Calculated properties

SiGeN2O [P21, no. 4] was studied in PBE, where its unit cell dimension a equals 5.409 Å, its lattice constant b equals 5.027 Å and its lattice constant c equals 5.429 Å.
When Ti2CGe (P63/mmc) is measured, a = 3.07, c = 12.93 Å (MAX phase). Within PBE, Ti2CGe MAX phase is found to have a unit cell dimension a of 3.089 Å and a lattice constant c of 13.01 Å.
Within PBEsol, a substitutional Zn impurity at the Cu site (Zn_Cu) in beta-CuAlO2 (x_Zn = 12.5%) is found to have a unit cell dimension a of 5.258 Å, a lattice constant b of 6.366 Å, a lattice constant c of 5.261 Å, a mean dopant–neighbour distance over the 4 closest atoms of 2.020 Å and a relative change in volume per atom of 0.890 %.
Within PBE, a substitutional W impurity at the Hf site (W_Hf) in ordered Hf0.5Ti0.5GeSi [F222, no. 22] (x_W = 25%) is found to have a unit cell dimension a of 5.012 Å, a lattice constant b of 8.593 Å, a lattice constant c of 8.812 Å, a mean dopant–neighbour distance over the 10 closest atoms of 2.748 Å and a relative change in volume per atom of -2.420 %.
Si substituting for As (next to 1 B) in Al2BAs3 [P3m1] (1 in 12) was studied in PBE, where its unit cell dimension a equals 3.818 Å, its lattice constant c equals 9.642 Å, its mean separation between the doped site and its nearest neighbour (NN) equals 2.005 Å and its relative change in volume per atom equals -0.569 %.
A substitutional Si impurity (Si_Ag) in fcc Ag (1-in-27 replacement) was studied in PBE, where its unit cell dimension a equals 4.139 Å, its mean dopant–neighbour distance over the 12 closest atoms equals 2.905 Å and its relative change in volume per atom equals -0.487 %.
A substitutional Ge impurity at the Ga site (Ge_Ga) (next to 1 Ga and 3 S) in ordered In0.25Ga0.75Se0.5S0.5 [P3m1, no. 156] (x_Ge = 16.7%) was studied in PBE+D3(BJ), where its unit cell dimension a equals 3.788 Å, its lattice constant c equals 15.80 Å, its mean dopant–neighbour distance over the 4 closest atoms equals 2.415 Å and its relative change in volume per atom equals 1.286 %.
ordered Hf0.6Zr0.4S0.6Se1.4 [P3m1, no. 156] was studied in r2SCAN+D3(BJ), where its unit cell dimension a equals 3.727 Å and its lattice constant c equals 30.50 Å.
Within PBE+D3(BJ), Sn4S5Se3 [Cm] is found to have a unit cell dimension a of 13.45 Å, a lattice constant b of 3.734 Å, a lattice constant c of 12.92 Å, a density of 5.078 g/cc, a mean distance to the closest neighbouring atom of 2.619 Å and a lattice angle β of the conventional cell of 118.5 °.
As measured, CaC2 (I4/mmm) has a = 3.88, c = 6.37 Å (CaC2 I, tI6) and a density of 2.2 g/cm³ (tetragonal). Within r2SCAN, CaC2-I [I4/mmm, no. 139] is found to have a unit cell dimension a of 3.872 Å, a lattice constant c of 6.406 Å, a density of 2.216 g/cc, a mean distance to the closest neighbouring atom of 1.695 Å and a minimum interatomic distance of 1.254 Å.
Ni substituting for Sn in Ba2TiSnO6 [P4mm] (1 in 4) was studied in PBEsol, where its unit cell dimension a equals 5.673 Å, its lattice constant c equals 4.085 Å, its mean dopant–neighbour distance over the 6 closest atoms equals 1.958 Å and its relative change in volume per atom equals -2.695 %.
Within PBEsol, ordered Mg0.25Cd0.25Zn0.5O [P3m1, no. 156] is found to have a unit cell dimension a of 3.311 Å, a lattice constant c of 10.82 Å, a density of 5.358 g/cc, a mean distance to the closest neighbouring atom of 1.990 Å and a minimum interatomic distance of 1.958 Å.
Within PBEsol, a substitutional Sn impurity at the Al site (Sn_Al) (site 2 of 2) in InGa3Al2N6 [P3m1, no. 156] (1-in-6 replacement) is found to have a unit cell dimension a of 3.230 Å, a lattice constant c of 15.93 Å, a mean dopant–neighbour distance over the 4 closest atoms of 2.094 Å and a relative change in volume per atom of 2.413 %.
When NiSb2 (Pnnm) is measured, a = 5.17, b = 6.31, c = 3.83 Å (on the paper's own axes). NiSb2 [Pnnm, no. 58] was studied in r2SCAN, where its unit cell dimension a equals 5.212 Å, its lattice constant b equals 6.309 Å and its lattice constant c equals 3.855 Å.
A substitutional F impurity at the O site (F_O) (site 3 of 5) in Nb3HfO8 [Immm, no. 71] (1-in-16 replacement) was studied in r2SCAN, where its unit cell dimension a equals 7.032 Å, its lattice constant b equals 6.902 Å, its lattice constant c equals 11.99 Å, its mean dopant–neighbour distance over the 3 closest atoms equals 2.270 Å and its relative change in volume per atom equals 0.751 %.
Within PBE, ZnSiN2 [Cm, no. 8] ((11-20) biaxial strain ε_∥ = +3%, ordered-cell indexing) is found to have a unit cell dimension a of 5.482 Å, a lattice constant b of 3.025 Å and a lattice constant c of 5.429 Å.
A substitutional In impurity at the Mo site (In_Mo) in 2H-MoTe2 [P63/mmc, no. 194] (x_In = 12.5%) was studied in rev-vdW-DF2, where its unit cell dimension a equals 3.550 Å, its lattice constant c equals 14.48 Å, its mean dopant–neighbour distance over the 6 closest atoms equals 2.959 Å and its relative change in volume per atom equals 3.900 %.
Within PBE, a substitutional C impurity at the N site (C_N) (site 3 of 5) in YSc2In2N5 [R3m, no. 160] (x_C = 20%) is found to have a unit cell dimension a of 3.333 Å, a lattice constant c of 40.71 Å, a mean dopant–neighbour distance over the 6 closest atoms of 2.434 Å and a relative change in volume per atom of 2.323 %.
Experiment gives GeSe2 (amorphous) a density of 4.22 g/cm³. GeSe2 [Ibam, no. 72] was studied in PBE+D3(BJ), where its unit cell dimension a equals 6.058 Å, its lattice constant b equals 9.089 Å, its lattice constant c equals 6.138 Å, its density equals 4.532 g/cc, its mean distance to the closest neighbouring atom equals 2.393 Å and its average distance from Ge to its 4 nearest neighbors equals 2.393 Å.
InGa4AlSb6 [P3m1, no. 156] was studied in PBE, where its unit cell dimension a equals 4.439 Å and its lattice constant c equals 21.80 Å.
Within PBEsol, Ge5Si [P21] is found to have a unit cell dimension a of 5.639 Å, a lattice constant b of 5.639 Å and a lattice constant c of 8.912 Å.
Experiment gives CuInS2 (chalcopyrite, I-42d) a density of 4.75 g/cm³. Within PBE, CuInS2 [P63/mmc, no. 194] is found to have a unit cell dimension a of 3.938 Å, a lattice constant c of 14.05 Å, a density of 4.267 g/cc, a mean distance to the closest neighbouring atom of 2.265 Å and a minimum interatomic distance of 2.134 Å.
Within PBEsol, Ga2AlN2P [Cm, no. 8] is found to have a unit cell dimension a of 17.65 Å, a lattice constant b of 3.377 Å and a lattice constant c of 5.574 Å.
A substitutional Ge impurity at the As site (Ge_As) in a sheet of BAs (1-in-16 replacement) was studied in PBEsol, where its unit cell dimension a equals 3.369 Å, its thickness d from the bottommost to the topmost atom equals 0.000 Å, its mean dopant–neighbour distance over the 3 closest atoms equals 1.969 Å and its relative change in area per atom equals 0.385 %.